| formula | space group | system | theory | remark | result | measured |
|---|---|---|---|---|---|---|
| lithium hexafluoromanganate(IV) | No. 136 | - | r²SCAN+U | the magnetic order is undecided | largest atomic moment 2.50 μB; magnetisation 0.38 T; lead of parallel spins over the best other order 0.0 meV per magnetic atom | - |
| LaAgF4 | No. 174 | - | r2SCAN meta-GGA | - | formation energy -3.38 eV/atom | - |
| Ni3RhGa4 | No. 123 | - | r2SCAN meta-GGA | - | root-mean-square Fermi velocity 6.23 10⁵ m/s; plasma frequency along a 5.91 eV; plasma frequency along b 5.91 eV; plasma frequency along c 4.43 eV | - |
| KCdGeAs2 | No. 2 | - | r2SCAN meta-GGA | - | bulk modulus 26 GPa | - |
| γ-magnesium orthogermanate | - | - | r²SCAN0 | - | formation energy -2.61 eV/atom | - |
| Li3Cu2Al4 | No. 164 | - | phonons alone in r²SCAN, at 300 K | - | mean free path of electrons at 300 K in r2SCAN, with any correction for spin-orbit coupling 33.6 nm; phonon-limited resistivity at 300 K in r2SCAN, with any correction for spin-orbit coupling 5.95 μΩ cm | - |
| FeVMoO7 | No. 2 | - | r²SCAN+U with the gap of HSE06, with independent particles | - | film's extinction coefficient k at 248 nm 0.82; film's refractive index n at 248 nm 2.62 | - |
| Zr4CuP | P4/mcc | (001) surface | r2SCAN meta-GGA | - | surface energy 1.76 J/m2 | - |
| Hf3CSb | No. 63 | (021)-oriented surface | r2SCAN meta-GGA | - | surface energy 1.88 J/m2 | - |
| BiTaO4 | Pnna | - | HSE06 hybrid DFT | - | volume 13.9 Å³/atom | volume = 13.72 Å³/atom (diffraction) |
| chalcopyrite CuAlSe2 | I-42d | temperature: 600, carriers: holes, doping: 19 | AMSET, without screening, in r²SCAN with spin-orbit coupling | - | mobility of holes at 600 K by AMSET 12 cm²/(V s); Seebeck coefficient with 10¹⁹ holes per cm³ at 600 K by AMSET 469 μV/K; peak power factor with holes at 600 K by AMSET 16.0 μW/(cm K²) | - |
| Sc3CuGa3 | No. 12 | - | r2SCAN meta-GGA | - | volume 18.4 Å³/atom | - |
| LiSb4Se7 | No. 164 | - | r²SCAN+rVV10 | - | volume 25.4 Å³/atom | - |
| ilmenite-type zinc metatitanate | - | (10-14)-oriented surface | r²SCAN+rVV10 | - | surface energy 1.13 J/m2 | - |
| WC-type HfS | P-6m2 | (20-21) surface | r2SCAN meta-GGA | - | surface energy 1.88 J/m2 | - |
| Ba3In | No. 176 | - | r2SCAN meta-GGA | - | volume 48.5 Å³/atom | - |
| Sr6BiAl(BO3)6 | R-3 | - | HSE06 hybrid DFT | - | calculated band gap 5.56 eV | - |
| SrMg2As2 | No. 164 | - | MPB, on r²SCAN with the gap of HSE06 | - | least pitch of two waveguides at 1550 nm 1353 nm | - |
| CsTlO2 | P63/mmc | - | r2SCAN meta-GGA | - | density 8.40 g/cm³; energy above competing phases 21 meV/atom; cohesive energy 3.17 eV/atom | - |
| Tb3Co2Ge3 | Cmcm | - | r2SCAN meta-GGA | - | rise of the highest Raman-active line for 1% of linear compression 10.2 cm⁻¹ | - |
| Sb2SeS2 | R-3m | - | AMSET without the carriers' screening of phonons (r²SCAN's bands fitted to HSE06's, with spin-orbit coupling) | - | share of polar phonons in the pure crystal's scattering of electrons at 300 K 96 %; ratio of the best axis's peak power factor with electrons at 300 K by AMSET to the worst axis's at that doping 38.1; peak power factor with electrons at 300 K by AMSET along the best axis 6.1 μW/(cm K²); conductivity with 10¹⁹ electrons per cm³ at 300 K by AMSET 194 S/cm; mobility with 10¹⁹ electrons per cm³ at 300 K by AMSET 121 cm²/(V s) | - |
| lithium gallium oxide | No. 33 | - | r²SCAN+rVV10 | - | density 4.25 g/cm³; energy above competing phases -75 meV/atom; cohesive energy 4.84 eV/atom | density = 4.19 g/cm³ (orthorhombic, class 2mm) |
| HgSb2 | No. 164 | - | r²SCAN+D4 | - | formation energy 0.10 eV/atom | - |
| Dy2GeO5 | No. 15 | - | r²SCAN+rVV10 | 4f levels left out | calculated band gap 4.65 eV | - |
| Ti3ON | No. 161 | - | isotropic Eliashberg theory in r²SCAN | - | superconducting temperature by isotropic Eliashberg theory in r2SCAN, with any correction for spin-orbit coupling 7.9 K | - |
| PdTeICl | P-1 | - | Boltzmann equation in r²SCAN+rVV10 | - | share of the lattice thermal conductivity that is tunnelling between modes at 300 K by the Boltzmann equation in r2SCAN 6.00 %; ratio of the best direction's lattice thermal conductivity to the worst's at 300 K by the Boltzmann equation in r2SCAN 3.71; lattice thermal conductivity in r2SCAN with dispersion forces at 300 K in the worst direction 0.86 W/(m K); mean width of the phonons, as a share of their frequency, in r2SCAN with dispersion forces at 300 K 2.0 %; mean lattice thermal conductivity at 300 K by the Boltzmann equation in r2SCAN 2.01 W/(m K) | - |
| PrMgPb | No. 139 | - | r2SCAN meta-GGA | - | formation energy -0.62 eV/atom | - |
| Ti3GeO8 | No. 65 | - | r²SCAN+rVV10 | - | density 4.73 g/cm³; energy above competing phases 29 meV/atom; cohesive energy 6.45 eV/atom | - |
| zirconium pentatelluride | No. 63 | - | vdW-DF3-opt2 | - | formation energy -0.48 eV/atom | - |
| Ti4SnN3 | No. 194 | (0001)-oriented surface | r2SCAN meta-GGA | - | surface energy 1.42 J/m2 | - |
| TlBS3 | No. 14 | - | r2SCAN meta-GGA | - | bulk modulus 22 GPa | - |
| CaHgO2 | No. 166 | - | r2SCAN meta-GGA | - | lattice thermal conductivity along a at 300 K by the Boltzmann equation in r2SCAN 14.49 W/(m K); lattice thermal conductivity along b at 300 K by the Boltzmann equation in r2SCAN 14.49 W/(m K); lattice thermal conductivity along c at 300 K by the Boltzmann equation in r2SCAN 21.53 W/(m K); free path beyond which half of the heat is carried at 300 K by the Boltzmann equation in r2SCAN 52.7 nm; mean lattice thermal conductivity with one isotope of each element at 300 K by the Boltzmann equation in r2SCAN 17.11 W/(m K); share of the heat-carrying phonons' scattering that is by four-phonon collisions at 300 K by the Boltzmann equation in r2SCAN 6.6 % | - |